DFT results

* Cu2 In1 Se3 [Cc]: HSE06 computed band gap Eg 0.0 eV
* Al1 Cu1 S4 Sn1(011) surface [Imma]: r2SCAN (remark: may be polar) γ_surf 0.6 J/m2
* AgO [P21/c]: HSE06 computed smallest direct band-gap energy Eg,dir 1.35 eV, computed energy gap including spin-orbit interaction 1.07 eV, crystal density 7.35 g/cm3, decomposition energy (negative if stable) 150 meV per atom; vs expt.: band gap 1.0 eV (lower end of a quoted experimental range), density 7.5 g/cm³ (298 K)
* Ir1 Zr2(001) surface [Pnma], slab: large: r2SCAN r²SCAN ΔE_ads(F) -2.972 eV
* Au1 Hg1 K1 [Pnma], neutral vacant K site, potassium chemical potential at its upper limit: r2SCAN E_f 1.6 eV
* Mg2 O8 Zr3 [C2/m]: r2SCAN crystal density 4.44 g/cm3, decomposition energy (negative if stable) 181 meV per atom, cohesive energy Ec 6.65 eV atom⁻¹
* Ru2Pt3 [I4/mmm], (105) surface, slab: large: r2SCAN r²SCAN ΔE_ads(H) -0.71 eV, r²SCAN ΔE_ads(S) -2.66 eV, E_ads(H) − E_ads(S) (r2SCAN) 1.95 eV
* Al15 O48 Si1 Y16(120) surface [P-1]: r2SCAN γ_surf 1.5 J/m2
* Pd6 Y1 Zr1(113) surface [P4/mmm]: r2SCAN work function Φ 4.2 eV
* Hf5 N5 O2 [C2/m]: r2SCAN crystal density 11.86 g/cm3, decomposition energy (negative if stable) 60 meV per atom, cohesive energy Ec 7.44 eV atom⁻¹, density of states at the Fermi level 0.08 per eV per atom
* C1 Lu3 Sn1 [Pm-3m]: r2SCAN+rVV10 net magnetization 0.0 μ_B/atom
* S3 Sn1 Ti1(001) surface [Pnma]: r2SCAN+rVV10 IP 5.4 eV
* Ge6 Mn6 U1 [P6/mmm]: r2SCAN (remark: the magnetic order is undecided) net magnetization 0.9 μ_B/atom
* Ba3Sn2 [P4/mbm]: r2SCAN (remark: the magnetic order is undecided) net magnetization 0.1 μ_B/atom
* tetragonal copper(I) sulfide(103) surface: r2SCAN γ_surf 0.5 J/m2
* Ho1 K3 O8 P2 [P2₁/m]: r2SCAN bulk modulus B 62 GPa
* niobium gallium carbide MAX phase(10-10) surface: PBEsol γ_surf 2.2 J/m2
* Ni [Fm-3m]: r2SCAN enthalpy of formation 0.0 eV atom⁻¹
* Cs2ZrO(P2O7) [Pnma]: r2SCAN crystal density 3.55 g/cm3, decomposition energy (negative if stable) 110 meV per atom, cohesive energy Ec 5.52 eV atom⁻¹
* Sb1 Sc2 [P4/nmm]: HSE06 computed band gap Eg 0.0 eV
* gallium tantalate [Pnc2]: HSE06 computed band gap Eg 5.1 eV; vs expt.: GaTaO4 (P2/c): band gap 4.61 eV (powder, diffuse reflectance)
* alpha-tungsten disilicide(110) surface: RPBE RPBE Ead(CO) -1.86 eV
* W5Si3-type pentavanadium trisilicide, S interstitial defect: r2SCAN binding energy of a single interstitial S atom -2.15 eV, relaxation volume Ω_rel of an interstitial sulfur atom 14.9 Å3, change in total magnetization of the cell upon insertion of one S atom 0.00 μ_B
* HgZn15O16 [Cm]: B3LYP enthalpy of formation -1.6 eV atom⁻¹
* Cd1 Cu2 S3 Se1 Sn1 [Cm], Fe interstitial defect: the study of a defect (r2SCAN, against HSE06's band edges) E_f(defect) at EF = (EV + EC)/2 for the most favorable chemical potentials 2.07 eV, interstitial formation energy at mid-gap (elemental reference) 1.57 eV
* chalcopyrite silver aluminum telluride: HSE06 computed smallest direct band-gap energy Eg,dir 2.09 eV, crystal density 5.26 g/cm3, decomposition energy (negative if stable) -68 meV per atom; vs expt.: band gap 2.27 eV (chalcopyrite, direct)
* NdCu2Sn2 [C2/m], (20-1) surface, slab: large: RPBE E_ads(S) from RPBE -2.26 eV
* TiNiSi-type YPdAl: r2SCAN modulus of rigidity 33 GPa, Young's modulus E 89 GPa
* Be1 Hg1 S2 [I-42d]: HSE06 computed band gap Eg 2.5 eV
* Sr4Ca11CuO16 [I4/mmm]: r2SCAN0 computed band gap Eg 4.6 eV
* Ge1 Ni8 Si7 [P-1]: r2SCAN elongation of the Wulff shape 1.13, equilibrium morphology flatness 1.04, surface energy weighted by Wulff facet area fractions 1.78 J/m2, energy of formation of a 5 nm nanocrystal -0.274 eV atom⁻¹, particle sphericity from the Wulff construction 0.95
* F48 In8 P7 Ru1 [P-1]: r2SCAN (remark: the magnetic order is undecided) largest local moment 1.54 μ_B, μ0M 0.04 T, energy advantage of parallel spin alignment over the best alternative arrangement 0.0 meV per magnetic atom